Calculated properties

When hexagonal Gd1 Hg1 Tl1 (P63/mmc) is calculated with MACE-MPA-0 (machine-learned potential), the volume is 26.2 A^3/atom.

When tetragonal Mo3 N4 Ta3 (P4mm) (strained +6.75% in shear between [001] and [110]) is calculated with revPBE, the DOS within ~0.2 eV of EF is 0.320 states/eV per atom.

We ran PBE+U on calcite-type chromium borate (ferromagnetic (0001) sheets with alternating magnetization) and found that its largest on-site spin moment is 2.897 μB.

Measurements on CsCl (Fm-3m) find a melting point of 918 K (NaCl type). When β-cesium chloride is calculated with r2SCAN meta-GGA, the melting temperature is 804.2 K.

When CuFeRh2F12 (P-1) is calculated with GGA-PBE, the formation energy per atom is -1.68 eV atom⁻¹.

When monoclinic Cd4 Cl1 I1 P6 (C2) ((010) in-plane biaxial strain of +1.6%, no out-of-plane cell relaxation) is calculated with PBE0@PBE, the calculated minimum vertical band gap is 2.883 eV.

In experiments on CuAlO2 (R-3m), the highest zone-centre phonon is 767 cm⁻¹ (delafossite, powder, Raman spectroscopy). We ran GGA-PBEsol on delafossite copper aluminum oxide (R-3m) (remark: without LO-TO splitting) and found that its highest-frequency Γ mode without LO–TO splitting is 753 1/cm.

We ran GGA-PBE on hexagonal C2 Ga1 Ta1 (P63mc) (in the GaVC2 lattice) and found that its CBM effective mass is 0.55 mₑ.